Calculated properties

| Formula | Symmetry | Case | Method | Remark | Highest Γ-point phonon frequency [1/cm] | expt. |
|---|---|---|---|---|---|---|
| Ge3Si5 | Amm2 | +3% biaxial strain in the (001) plane | PBEsol | without LO-TO splitting | 456 | - |
| HgCaOS | P6_3mc, No. 186 | -1.6% biaxial strain in the (0001) plane | PBEsol | without LO-TO splitting | 521 | - |
| HfSiC2 | P6_3mc, No. 186 | - | PBEsol | without LO-TO splitting | 839 | - |
| In5BN6 | P31m | - | GFN1-xTB (tight binding) | without LO-TO splitting | 739 | - |
| WC-type NbN | P-6m2 | +1% uniaxial strain along [0001], other dimensions held | r²SCAN | without LO-TO splitting | 514 | - |
| Sc5InN6 | P2/m | - | r²SCAN | without LO-TO splitting | 653 | - |
| ScAlN2 | P3m1 | - | PBE | without LO-TO splitting | 654 | - |
| SnAl2SrO6 | P4/mmm, No. 123 | - | SevenNet-l3i5 (machine-learned potential) | without LO-TO splitting | 795 | - |
| AgLi4F5 | C2/m, No. 12 | - | PBEsol | without LO-TO splitting | 538 | - |
| BeAg2SiO4 | Pc, No. 7 | - | MACE-MPA-0 (machine-learned potential) | without LO-TO splitting | 911 | - |
| HfSrS6 | - | isolated sheet | PET-MAD-S 1.6 (machine-learned potential) | without LO-TO splitting | 308 | - |
| NiPtPdFe | Pmmm, No. 47 | - | EAM (force field) | without LO-TO splitting | 254 | - |
| sphalerite (zinc sulfide) | - | - | Stillinger-Weber (force field) | without LO-TO splitting | 473 | highest zone-centre phonon = 278 cm⁻¹ (at 16 K, by Raman scattering) |
| CdMgI4 | - | isolated sheet | PET-OMAD-S (machine-learned potential) | without LO-TO splitting | 237 | - |
| rutile SnO2 | P42/mnm | +3% biaxial strain in the (001) plane, other dimensions held | PBE | without LO-TO splitting | 621 | unstrained SnO2 (rutile, P42/mnm): highest zone-centre phonon = 777 cm⁻¹ (single crystal, B2g mode) |
| LaNbO4 (lanthanum niobate) | P-4m2, No. 115 | on the lattice of LuNbO4 | r²SCAN | without LO-TO splitting | 750 | LaNbO4 (C2/c): highest zone-centre phonon = 803 cm⁻¹ (at room temperature, by Raman spectroscopy, on a polycrystal) |
| Bi2SnSb2Te7 | P-3m1, No. 164 | - | PBE+D3(BJ) | without LO-TO splitting | 164 | - |
| ZnCd7Se8 | P3m1, No. 156 | - | Stillinger-Weber (force field) | without LO-TO splitting | 308 | - |
| SnPbCO | P3m1, No. 156 | - | rev-vdW-DF2 | without LO-TO splitting | 562 | - |
| Al3Mg | Cmmm, No. 65 | -3% biaxial strain in the (001) plane | MEAM (force field) | without LO-TO splitting | 353 | - |
| Sc2CdSnO6 | P-6m2 | - | MACE-MPA-0+D3(BJ) (machine-learned potential) | without LO-TO splitting | 624 | - |
| wurtzite gallium phosphide | - | +0.5% uniaxial strain along [11-20] | PBEsol | without LO-TO splitting | 366 | unstrained GaP (F-43m): highest zone-centre phonon = 364.8 cm⁻¹ (far-infrared ellipsometry) |
| NiMgF4 | Cmmm, No. 65 | - | PBEsol | without LO-TO splitting | 519 | - |
| zinc-blende HgSe | F-43m | +2.4% biaxial strain in the (001) plane, other dimensions held | PET-OMat-S (machine-learned potential) | without LO-TO splitting | 101 | unstrained HgSe (F-43m): highest zone-centre phonon = 132 cm⁻¹ (far-infrared reflectivity) |
| luzonite-type GaIn3As4 | P-43m, No. 215 | - | MACE-MPA-0 (machine-learned potential) | without LO-TO splitting | 221 | - |
| NbTi4N5 | R-3m, No. 166 | - | SevenNet-0 (machine-learned potential) | without LO-TO splitting | 610 | - |
| Al3BN4 | Cmc21 | - | PBE | without LO-TO splitting | 842 | - |
| MgGeN2 (magnesium germanium nitride) | P3m1, No. 156 | - | rev-vdW-DF2 | without LO-TO splitting | 798 | - |
| Fe3PtNi8 | Pmmm | - | EAM (force field) | without LO-TO splitting | 307 | - |
| Sn2Ge2SSe3 | R-3m | - | PET-MAD-S 1.6 (machine-learned potential) | without LO-TO splitting | 223 | - |
| Si3C2Ge | I-4m2, No. 119 | - | PET-OMAD-S (machine-learned potential) | without LO-TO splitting | 734 | - |
| Ag9Au5 | P3m1 | - | PET-OMAD-S (machine-learned potential) | without LO-TO splitting | 170 | - |